- rhombohedral intermetallic Ni4Cu3 (R3, no. 146): SevenNet-0 (machine-learned potential) formation energy per atom 0.01 eV per atom
- monoclinic Ag2VPO6 (C2/m, no. 12), (010) in-plane biaxial strain of +1%: r²SCAN distance from vanadium to the furthest atom in its first coordination sphere 1.693 angstrom, strain along the (010) plane normal -0.488 %
- WC-type VN (P-6m2, no. 187): r²SCAN cell volume per atom 8.5 Å3/atom; vs observed: VN (Fm-3m): volume 8.79 Å³/atom (diffraction)
- monoclinic Mg2C3 (magnesium carbide) (C2/m, no. 12): DFT-LDA computed lowest direct band-gap energy E_dir 2.301 eV
- Ba3In2As4 (C2/m): r²SCAN density 5.478 g/cm^3, mean distance to the closest neighbouring atom 2.885 angstrom, unit-cell parameter a 17.12 angstrom, b-axis length 4.425 angstrom, c-axis lattice parameter 8.004 angstrom, angle β between the conventional lattice vectors a and c 109.8 deg
- orthorhombic intermetallic AlNiCu2 (Pmm2, no. 25), in the IrNiCu2 lattice: GGA-PBEsol electron-phonon mass enhancement parameter λ 0.224, mean free path of electrons at room temperature 14.67 nm
- CaZrTi2O7 (C2): r²SCAN static ε_r 19.0
- orthorhombic intermetallic ZrIrPtAu (Pmmm, no. 47): GGA-PBEsol electronic density of states near the Fermi level (within about 0.2 eV) 0.121 states/eV per atom, G_VRH 110.3 GPa, E_Hill 286.7 GPa, Poisson's ratio (Voigt–Reuss–Hill average) 0.300, polycrystalline longitudinal sound velocity 4.720 km/s, speed of sound (shear waves, polycrystal) 2.522 km/s
- monoclinic BaHBrCl (Pm, no. 6), (001) in-plane biaxial strain of +1%: r²SCAN elastic strain energy 0.773 meV/atom, average of the two in-plane principal stresses (tension taken as positive) 0.472 GPa
- hexagonal HgP2 (mercury phosphide) (P63/mmc, no. 194), at a pressure of 4 GPa: HSE06+D3(BJ) electronic density of states near the Fermi level (within about 0.2 eV) 0.138 states/eV per atom
- cubic Ca3ZnO (calcium zinc oxide) (Pm-3m, no. 221): SevenNet-0 (machine-learned potential) lowest q = 0 optical phonon frequency ν_opt (minus sign if imaginary) 60.98 cm^-1
- tetragonal Zn4Cu4As3P (I4mm, no. 107): DFT-LDA electronic density of states near the Fermi level (within about 0.4 eV) 0.252 states/eV per atom
- trigonal ordered KSe0.75S0.25 (P3m1, no. 156): HLE16 hole effective mass (harmonic mean over directions) 1.908 mₑ
- orthorhombic FeGeO3 (Pmma, no. 51), in the CuGeO3 lattice: r2SCAN+rVV10 (remark: doubtful: two programs disagree under rVV10) electronic density of states near the Fermi level (within about 0.2 eV) 0.116 states/eV per atom
- orthorhombic intermetallic SrCdZn2Sn (Imm2, no. 44): r²SCAN electron-phonon mass enhancement parameter λ 0.580, mean free path of electrons at room temperature 6.601 nm
- orthorhombic Mg2HfO4 (magnesium hafnium oxide) (Imma, no. 74): GGA-PBEsol (remark: without LO-TO splitting) highest Γ-point phonon frequency 670 cm^-1
- trigonal intermetallic MgLuAu2Zn2 (P-3m1, no. 164): DFT-LDA electronic density of states near the Fermi level (within about 0.2 eV) 0.411 states/eV per atom
- NaSr2InI6 (R3): GGA-PBEsol electron effective mass 0.77 mₑ
- Ba3Sb2O8 (R-3m), +2.4% biaxial strain in the (0001) plane, other dimensions held: DFT-LDA computed energy gap 2.70 eV
- tetragonal intermetallic TiZr2 (I4/mmm, no. 139): GGA-PBEsol (remark: doubtful: it relaxed to a cell whose proportions differ from the given one's by over 8%) product of resistivity and electron mean free path in the ab plane 6.185 10⁻¹⁶ Ω m², out-of-plane (c-axis) ρλ product 9.621 10⁻¹⁶ Ω m²
- monoclinic Li2YScSeS3 (Pm, no. 6): r²SCAN cell volume per atom 19.9 Å3/atom
- monoclinic GaAl3PSb3 (Pm, no. 6): r²SCAN average distance from the Sb site to its 4 nearest neighbors 2.653 angstrom
- HfNb5Pd2 (Immm): r²SCAN cell volume per atom 17.5 Å3/atom
- tetragonal intermetallic Ba4Cd (I4/m, no. 87): GGA-PBEsol lowest q = 0 optical phonon frequency ν_opt (minus sign if imaginary) 46.92 cm^-1
- hexagonal Ni2Ge (nickel germanide) (P63/mmc, no. 194), (11-20) in-plane biaxial strain of +0.5%: HSE computed energy gap 0.00 eV
- tetragonal YC2 (I4/mmm, no. 139), +2% (001) biaxial strain, out-of-plane dimension fixed: PET-OMat-S (machine-learned potential) elastic strain energy 8.133 meV/atom, average of the two in-plane principal stresses (tension taken as positive) 4.478 GPa
- MgCdSn2P2As2 (P1), -1.5% uniaxial strain along [100]: HSEsol computed lowest direct band-gap energy E_dir 1.294 eV, elastic strain energy 0.917 meV/atom, uniaxial stress (tension positive) -0.742 GPa
- V3WSi2C2 (P3m1): r2SCAN+SOC cell volume per atom 11.6 Å3/atom
- orthorhombic Sc3Ir3Rh3AlGa2 (Imm2, no. 44): r²SCAN density 11.03 g/cm^3, mean distance to the closest neighbouring atom 2.673 angstrom, unit-cell parameter a 4.384 angstrom, b-axis length 13.15 angstrom, c-axis lattice parameter 6.195 angstrom, mean nearest-neighbour (NN) distance of gallium for a coordination number of 8 2.692 angstrom
- orthorhombic Sr5CaGeO8 (Immm, no. 71): GGA-PBEsol incompressibility 98 GPa
- cubic intermetallic NiAu3Al8 (Pm-3m, no. 221): r²SCAN formation energy per atom -0.49 eV per atom
- cubic intermetallic Ca4Ru (Pm-3m, no. 221): GGA-PBEsol (remark: without LO-TO splitting) highest Γ-point phonon frequency 203 cm^-1